First-principles data

| Formula | Space group | Case | Method | Remark | Result | measured |
|---|---|---|---|---|---|---|
| W2CrMn3 | R-3m, no. 166 | - | r2SCAN | doubtful | formation energy from the elements 0.14 eV atom⁻¹ | - |
| Ba4Al6O12Se | I-43m, no. 217 | - | r2SCAN | - | formation energy from the elements -3.30 eV atom⁻¹ | - |
| FeZn6 | Fm-3m, no. 225 | ISPIN = 1 | r2SCAN | - | lattice parameter a 7.341 Å; mass density 7.523 g cm⁻³; mean NN distance 2.596 Å | - |
| CdHgZn2Te4 | Pm, no. 6 | - | r2SCAN | without LO-TO splitting | top zone-centre optical mode 176 cm^-1 | - |
| Cr2TiNbN4 | P2/m, no. 10 | parallel spins | HSE06 | - | maximum local spin moment 2.582 μ_B | - |
| Al7AsSb6 | I-4m2, no. 119 | - | HSE06 | - | electron effective mass 0.25 mₑ | - |
| Cu2P2O7 | P2_1/c, no. 14 | - | SevenNet-0 (machine-learned potential) | - | volume per atom 11.3 Å³/atom | Cu2P2O7 (C2/m): volume = 10.91 Å³/atom (diffraction) |
| Sc5AlGaN7 | R3m, no. 160 | under biaxial strain of -1.5% in the (0001) plane | PBEsol | - | strain-induced change in total energy 8.119 meV atom⁻¹; average in-plane stress (tensile positive) -8.188 GPa | - |
| Mg2La2Sb2C | I4/mmm, no. 139 | - | LDA | - | volume per atom 23.7 Å³/atom | - |
| SnS2 | P21/c | -1% biaxial strain in the (100) plane | LDA | - | calculated Eg 1.85 eV | unstrained SnS2 (P-3m1): band gap = 2.2 eV (298 K, direct) |
| Ti3C2N | Immm, no. 71 | pressurized to 3 GPa | revTPSS | - | near-Fermi-level density of states (DOS, window half-width ≈ 0.2 eV) 0.258 states/eV per atom | - |
| Hf2TaCo9 | R-3m, no. 166 | under biaxial strain of +2.25% in the (0001) plane | r2SCAN | - | lattice parameter a 4.785 Å; c lattice constant 22.85 Å; mass density 11.75 g cm⁻³; mean NN distance 2.426 Å; shortest center-to-vertex distance in the Ta coordination polyhedron 2.762 Å; longest Ta–neighbour distance in the first coordination sphere 3.131 Å | - |
| C5H8NO3PS | P2_1/c, no. 14 | - | HSE06+D3(BJ) | - | calculated minimum direct band gap 3.621 eV | - |
| Hf2V6SiGe3 | C2, no. 5 | - | OFR2 | - | formation energy from the elements -0.30 eV atom⁻¹ | - |
| BaPdGa | P2_1/c, no. 14 | - | r2SCAN+SOC | - | near-Fermi-level density of states (DOS, window half-width ≈ 0.4 eV) 0.595 states/eV per atom | - |
| Cd4SiGe3N8 | P-4 | - | vdW-DF-cx | doubtful: it includes the strain energy of another functional's geometry | formation energy from the elements -0.39 eV atom⁻¹ | - |